HSE gives a C atom occupying an O lattice site (site 2 of 8) in β-bismuth orthotantalate (6.25% C-doped) (remark: doubtful: two programs disagree under PBEsol) a largest spin moment on one atom of 1.151 μB.
HSEsol gives orthorhombic barium vanadium trisulfide (010) (slab thickness = 11.4 Å) a largest spin moment on one atom of 0.927 μB.
r2SCAN+D3(BJ) gives a 2D sheet of VPt2SSe5 in Cm (layer count 2) a largest spin moment on one atom of 1.259 μB.
HSE gives Ti5Zn4Al in P4/mmm (remark: doubtful) a largest spin moment on one atom of 0.877 μB.
DFT-LDA gives KAgRuCl6 in P312 a largest spin moment on one atom of 1.198 μB.
HSE gives Ag2Cr2TiSe6 in P-31m a largest spin moment on one atom of 3.097 μB.
PBEsol+U predicts that TbC3O6H3 in R3m has a largest spin moment on one atom of 5.896 μB. In experiments on it, the ordered moment is 8.86 μB (for Tb, 1.5 K, neutron powder diffraction in a 3 T field).
DFT-LDA gives MgVO3 in Cmcm a largest spin moment on one atom of 1.102 μB.
GGA-PBEsol gives the (100) surface of MnTiO3 in Pnma (10.6 Å film) (remark: not the ground state) a largest spin moment on one atom of 3.838 μB.
DFT-LDA predicts that La2ZnVO6 (11-20) in R-3 (slab thickness = 5.6 Å) has a largest spin moment on one atom of 0.994 μB.
HSE gives monoclinic europous iodide (010) (slab thickness = 8.1 Å) a largest spin moment on one atom of 6.982 μB.
MS-B86bl predicts that GdRuO4 (001) in P21/c (slab thickness = 10.8 Å) (remark: not the ground state; doubtful) has a largest spin moment on one atom of 6.817 μB.
BEEF-vdW predicts that Mg6Cd9BiSe14 in Cm has a largest spin moment on one atom of 0.269 μB.
MS-PBEl predicts that Mn2Cr3AlSe8 in R-3m has a largest spin moment on one atom of 4.370 μB.
r²SCAN predicts that Sn substituting for Si in LaMn2BSi2 in P4/mmm (1 in 8) has a largest spin moment on one atom of 1.140 μB.
LDA+U gives TiVO4 (010) in Imm2 (slab thickness = 7.5 Å) a largest spin moment on one atom of 0.804 μB.
r2SCAN+D3(BJ)-ATM gives HfMoO4 (110) in I41/amd (slab thickness = 7.0 Å) a largest spin moment on one atom of 1.344 μB.
HSE12s gives K2VCl3F (010) in Immm (slab thickness = 7.3 Å) (remark: not the ground state) a largest spin moment on one atom of 2.453 μB.
r²SCAN gives a Zn atom occupying a Mn lattice site in YMn3Al4O12 in Im-3 (substitution level 1/6) (remark: not the ground state) a largest spin moment on one atom of 3.768 μB.
rev-vdW-DF2 predicts that Mg2CoBr6 in P-31m has a largest spin moment on one atom of 2.431 μB.
EV93 gives BaCo3NiO8 in R-3m a largest spin moment on one atom of 0.298 μB.
DFT-LDA gives KFeAgF6 in C2 a largest spin moment on one atom of 4.149 μB.
r²SCAN predicts that a P atom occupying an O lattice site (next to 4 La) in La6MoO12 in R-3 (substitution level 1/24) (remark: doubtful: two programs disagree under PBEsol) has a largest spin moment on one atom of 0.579 μB.
AK13 gives SrRuIrO6 in P312 (remark: doubtful: the moment doesn't fit the electron count, so bands are partly filled on this k-mesh) a largest spin moment on one atom of 0.366 μB.
r2SCAN+rVV10 gives a 2D sheet of chromium selenide bromide (CrSeBr) in P3m1 (layer count 3) a largest spin moment on one atom of 3.082 μB and an orbital moment of the most magnetic element of 0.004 μB.
r²SCAN predicts that a C atom occupying an O lattice site (site 1 of 2) in orthorhombic perovskite lanthanum gallium oxide (substitution level 1/24) (remark: doubtful: two programs disagree under PBEsol) has a largest spin moment on one atom of 1.088 μB.
GGA-PBEsol predicts that a neutral Al vacancy (site 1 of 2) in Al4GeSiO10 in Amm2 (cell size N_atoms = 48) has a largest spin moment on one atom of 0.428 μB.
Hartree-Fock predicts that Ti substituting for Sc in Sc2CdSe4 in I41/amd (1 in 8) has a largest spin moment on one atom of 0.999 μB.
GGA-PBEsol gives BaNbRhO6 (11-20) in P312 (slab thickness = 10.5 Å) (remark: doubtful: the cells may be in different spin or electronic states, so their differences needn't come from the stated change) a largest spin moment on one atom of 0.508 μB.
DFT-LDA gives Rb4IrO4 (100) in I4/m (slab thickness = 8.2 Å) (remark: not the ground state) a largest spin moment on one atom of 1.499 μB.
r²SCAN predicts that neutral interstitial Sr in SrCoSeO6 in P312 (cell size N_atoms = 27) has a largest spin moment on one atom of 2.995 μB.
AK13 gives Cu3Nb2O8 in P-1 (remark: not the ground state) a largest spin moment on one atom of 0.644 μB. In the lab, Cu3Nb2O8 (P-1) shows an ordered moment of 0.69 μB (triclinic, polar helicoidal magnetic phase, powder, for Cu, 1.6 K).